intermetallic Hf5Co4Ni (P4/mmm), +2% (001) biaxial strain; PBE; computed bandgap energy 0.00 eV
ε-FeSi (P213); GW (G₀W₀@PBE) (remark: doubtful: the step to a band edge, which was taken from another method's bands, may not hold here); computed bandgap energy 0.20 eV [expt.: band gap 0.06 eV (cubic, approximate, below 100 K; gap closes at higher temperature)]
GaAlO3 (gallium aluminum oxide) (Pm-3m); PBEsol; volume per atom 9.6 Å^3/atom
intermetallic La7Rh3 (P6_3mc); PET-OMat-S (machine-learned potential); ΔHf -0.53 eV atom⁻¹
Sn2C3Si3 (Cm), +1.5% [001] uniaxial strain; PET-OMat-S (machine-learned potential); E(ε) − E(0) 2.114 meV atom⁻¹; uniaxial stress (tension positive) 2.915 GPa
Y3ScO6 (yttrium scandium oxide) (P3m1), cell parameters taken from La3ScO6; PBEsol; computed bandgap energy 3.22 eV
α-LiAlO2, -1% [0001] uniaxial strain; PBEsol; volume per atom 8.1 Å^3/atom [expt.: unstrained LiAlO2 (P41212): volume 10.43 Å³/atom (345 K, diffraction)]
α-Ti, -0.8% (0001) biaxial strain; PBEsol; N(E) within ~0.2 eV of EF 1.102 states/eV per atom; average Fermi velocity 2.684 10⁵ m/s
Tl2SnPbI6 (P4/mmm); PW91; electron effective mass m* 0.09 m_0
As (Cmce), at 0.5 GPa; PBE+D3(BJ); lowest ω_opt(Γ) (< 0 if imaginary) -29.95 cm-1
LiBiI4 (lithium bismuth iodide) (Imma), +1% (001) biaxial strain, out-of-plane dimension fixed; r2SCAN; electron effective mass m* 0.41 m_0
Ga3As2Sb (Cm), +1.6% [001] uniaxial strain; PBE; longest Ga–X distance (X = first-shell neighbor) 2.683 angstrom; average lateral strain -0.353 %